Simulation summary

According to r²SCAN+D3(BJ), NbOBrI2 in C2/m has a V/N of 29.4 Å³ per atom. According to OFR2, Au2Pb in Fm-3m has a V/N of 24.0 Å³ per atom. Measurements on Au2Pb (Fd-3m) find a volume of 20.75 Å³/atom (diffraction). According to EAM (force field), Co3CuNi4 in Cm has a V/N of 11.1 Å³ per atom. At the DFT (PBEsol) level, AuCd2SnBi in No. 156 shows a V/N of 25.6 Å³ per atom.